Computed values

Crystal  Space group  System  Theory  Remark  Result  lab value
H2HgNCl  Pmma  neutral H interstitial, 40-atom cell  EV93  -  calculated maximum bandgap in the neighbourhood of the Fermi energy 1.531 eV; calculated HOMO-LUMO energy gap ΔE_HL 0.355 eV  -
BBaBiS4  P-1  zinc substituting for boron, 1 in every 6 substituted  optB88-vdW  -  calculated maximum bandgap in the neighbourhood of the Fermi energy 1.771 eV; calculated HOMO-LUMO energy gap ΔE_HL 0.000 eV  undoped BBaBiS4 (C2/m): band gap 2.34 eV (experimental value quoted from Geng et al.)
In5GaAs6  P3m1  P substituting for As (site 6 of 6), 1 in 18  r2SCAN0  -  calculated maximum bandgap in the neighbourhood of the Fermi energy 1.280 eV; calculated HOMO-LUMO energy gap ΔE_HL 1.280 eV  -
manganese monosulfide  I-4m2  chlorine substituting for sulfur, 1 in every 16 substituted  SOGGA  -  calculated maximum bandgap in the neighbourhood of the Fermi energy 0.727 eV; calculated HOMO-LUMO energy gap ΔE_HL 0.000 eV  -
α-germanium monoselenide  -  cadmium substituting for germanium, 1 in every 16 substituted  SCAN+rVV10  -  calculated maximum bandgap in the neighbourhood of the Fermi energy 0.892 eV; calculated HOMO-LUMO energy gap ΔE_HL 0.892 eV  undoped GeSe (Pnma): band gap 1.0 eV (single crystal, optical absorption)
C-type lanthanum(III) oxide  -  europium substituting for lanthanum (site 1 of 2), 1 in every 16 substituted  DFT-HSE06  doubtful  calculated maximum bandgap in the neighbourhood of the Fermi energy 3.602 eV  La2O3 (C-form, Ia-3): optical gap 5.6 eV (film, onset of strong absorption, UV absorption edge)
AlAsInP  Pmm2  -  WC  -  calculated maximum bandgap in the neighbourhood of the Fermi energy 1.077 eV; calculated HOMO-LUMO energy gap ΔE_HL 1.077 eV  -
BeSnPAs  Cc  -  DFT-r2SCAN  -  calculated maximum bandgap in the neighbourhood of the Fermi energy 1.006 eV; calculated HOMO-LUMO energy gap ΔE_HL 1.006 eV  -
KBOC  R3m  -  DSH  -  calculated maximum bandgap in the neighbourhood of the Fermi energy 9.282 eV; calculated HOMO-LUMO energy gap ΔE_HL 9.282 eV  -
Cd2Hg2SSe3  R3m  neutral selenium-on-sulfur antisite, 32-atom supercell  PBE0  -  calculated maximum bandgap in the neighbourhood of the Fermi energy 1.125 eV; calculated HOMO-LUMO energy gap ΔE_HL 1.125 eV  -
ordered ZnS0.625Te0.375  Cm  aluminum substituting for zinc (site 6 of 8), x_Al = 6.25%  DFT-HSE06  -  calculated maximum bandgap in the neighbourhood of the Fermi energy 1.633 eV; calculated HOMO-LUMO energy gap ΔE_HL 0.000 eV  -
ilmenite-type MgGeO3  R-3  Si substituting for Mg, 1 in 8  DFT-HSE06  -  calculated maximum bandgap in the neighbourhood of the Fermi energy 3.598 eV; calculated HOMO-LUMO energy gap ΔE_HL 2.275 eV  undoped MgGeO3 (Pbca): optical gap 5.68 eV (polycrystal, 295 K, diffuse reflectance)
SrCaSiO4  P21/m  Al substituting for Si, 1 in 4  GW (G0W0 from r2SCAN)  -  calculated maximum bandgap in the neighbourhood of the Fermi energy 4.151 eV; calculated HOMO-LUMO energy gap ΔE_HL 2.355 eV  -
Al2NP  Cm  carbon substituting for phosphorus (site 1 of 2), 1 in every 9 substituted  DFT (LDA)  -  calculated maximum bandgap in the neighbourhood of the Fermi energy 2.079 eV; calculated HOMO-LUMO energy gap ΔE_HL 0.000 eV  -
Sr2AlNbO6  Fm-3m  Cr substituting for Al, 1 in 4  GW (G0W0 from r2SCAN)  -  calculated maximum bandgap in the neighbourhood of the Fermi energy 3.372 eV; calculated HOMO-LUMO energy gap ΔE_HL 3.372 eV  -
Ba4Pd8SbS15  Cm  -  DFT-HSE06  -  calculated maximum bandgap in the neighbourhood of the Fermi energy 0.489 eV; calculated HOMO-LUMO energy gap ΔE_HL 0.489 eV; maximum local spin moment 0.459 Bohr magnetons  -